Calculated properties

| crystal | symmetry | system | theory | remark | result | experiment |
|---|---|---|---|---|---|---|
| MgHg2S3 | P3m1 | (11-20) surface, 8.2 Å film | PBEsol+D3(BJ) | - | electron affinity χ 4.6 eV | - |
| corundum-type In2S3 | - | (0001) slab, film thickness 11.7 Å | GLLB-SC | - | calculated E_g 1.9 eV | bulk In2S3 (I41/amd): band gap 2.12 eV (powder, optical characterisation) |
| tetragonal TaW3Si8 | P4/mmm, no. 123 | Mo_W defect (site 2 of 2), substituted fraction x = 1/6 | vdW-DF-cx | - | near-Fermi-level density of states (DOS, window half-width ≈ 0.4 eV) 0.228 states/eV per atom | - |
| tetragonal HfO2 | - | (100) slab, film thickness 3.6 Å | LDA | - | E_vac − E_VBM 6.5 eV | - |
| HfTiSe4 | - | Zr substituting for Hf in a sheet, 1 in 6 | PET-OMAD-S (machine-learned potential) | - | substitutional energy 0.0 eV | - |
| monoclinic AlInB6N8 | Cm, no. 8 | - | LDA | doubtful: it includes the strain energy of another functional's geometry | E_f -1.0 eV per atom | - |
| rhombohedral InCu3O2 | R-3m, no. 166 | neutral O_i defect, cell size N_atoms = 24 | PBE | - | greatest distance moved by any host atom 0.986 Å | - |
| monoclinic In2GaB3Al2P8 | Pm, no. 6 | - | PET-MAD-S 1.6 (machine-learned potential) | - | arithmetic mean of the Voigt and Reuss shear moduli 61.10 GPa; VRH-averaged elastic modulus E 151.0 GPa; maximum zone-centre vibrational frequency of the computational cell 650.9 cm^-1; alloy formation enthalpy from the Amm2 parent compounds InGa2AlP4 and InB2AlP4 28.21 meV/atom; Poisson's ratio (Hill) 0.236; empirical Vickers hardness estimate 9.226 GPa | - |
| tetragonal MgZnO2 | P4/mmm, no. 123 | (110) slab, film thickness 6.3 Å | SevenNet-0 (machine-learned potential) | - | surface energy σ 0.7 J m-2 | - |
| hydrophilite (CaCl2) | - | (010) slab, film thickness 19.2 Å | HSE06@PBE | - | calculated smallest direct gap 6.888 eV | bulk CaCl2 (Pnnm): band gap 10.5 eV (single crystal, XPS and quantum yield) |
| NaCl-type CaSe | - | (001) slab, film thickness 14.9 Å | BLYP | - | calculated smallest direct gap 2.269 eV | bulk CaSe (NaCl structure, Fm-3m): smallest direct gap 4.9 eV (2 K, at X) |
| Na3PN2O6 | Imm2 | - | PBEsol | - | mean atomic volume 14 Å³/atom | - |